Computed values

MnSrSiO5 (space group P63/mmc) | r²SCAN+U | calculated direct band gap: 2.37 eV
Fe2VO5 (space group C2/c), transition: Néel | HSE06 fit to orders, Monte Carlo | Néel temperature from HSE06 energy mapping: 281 K
CaPbO3 (space group Pnma) | r2SCAN | formation enthalpy: -1.94 eV per atom
OsBa2C2 (space group I4/mmm) | r2SCAN | net spin moment: 0.00 μB/atom
Sb2Se2S(101) (space group Pnma) | r²SCAN+rVV10 | specific surface energy: 0.26 J m⁻²
PtMn5As2 (space group P4/nmm) | r²SCAN+rVV10 | crystal density: 8.33 g/cm3 | formation energy with respect to competing phases: 17 meV per atom | cohesion energy: 4.15 eV per atom | total DOS at the Fermi energy: 0.34 per eV per atom
Ti3MnO (space group Pm-3m) | r2SCAN | calculated energy gap: 0.00 eV
Pt3Zn5Sn2 (space group P-3m1) | r2SCAN | net spin moment: 0.00 μB/atom
ZnGe2P2 (space group P-3m1) | r²SCAN+rVV10 | formation enthalpy: 0.08 eV per atom
V2TaZrSe6 (space group P3) | r²SCAN+rVV10 | average volume per atom: 20.9 A^3/atom
NiIr (space group R-3m) | r2SCAN | relative mass increase Δm/m_0 for the first S uptake step: 8.5 %
Ta3V (space group Pm) | r2SCAN | crystal density: 14.37 g/cm3 | total DOS at the Fermi energy: 0.67 per eV per atom
BiYO4 (space group P21/c) | r2SCAN | shear modulus μ: 78.4 GPa | modulus of elasticity in tension: 202 GPa
Sr5Ni6C4 (space group C2/m) | r2SCAN | crystal density: 5.08 g/cm3 | cohesion energy: 4.58 eV per atom | total DOS at the Fermi energy: 0.376 per eV per atom
RhAl3O6 (space group R-3) | r²SCAN+rVV10 | average volume per atom: 9.3 A^3/atom
Zr3MnN5 (space group P2/m) | r²SCAN+rVV10 | formation enthalpy: -1.55 eV per atom
TaMn2Sr2Ba2SbO11F(101) (space group I41) | r2SCAN (remark: may be polar) | specific surface energy: 1.03 J m⁻²
W2InYN6 (space group Pbcn) | r2SCAN | net spin moment: 0.00 μB/atom
MnTeO3 (space group Pnma), start: HSE06 | spin-polarised G₀W₀@HSE06 (with r²SCAN+U's spin-orbit coupling added) | HSE06+G0W0 band gap with spin-orbit coupling: 4.86 eV | conduction band edge spin splitting (HSE06+G0W0 with SOC): 0.00 eV | energy of the lowest unoccupied d state above the CBM (G0W0 on HSE06, with SOC): 1.80 eV
TiCa3O4 (space group P-1) | r²SCAN+U | calculated direct band gap: 1.16 eV
VO2 (space group P4/nmm) | r²SCAN+U | average volume per atom: 10.6 A^3/atom; vs measured: VO2 (P21/c): volume = 9.84 Å³/atom (diffraction)
NiAlS2 (space group I212121) | r2SCAN | bulk elastic modulus: 91 GPa
Ga2ZnSiAs4 (space group I-42m) | HSE06 | calculated energy gap: 1.68 eV
Ru8MnTi3Zr12O4 (space group R-3m) | r2SCAN | bulk elastic modulus: 193 GPa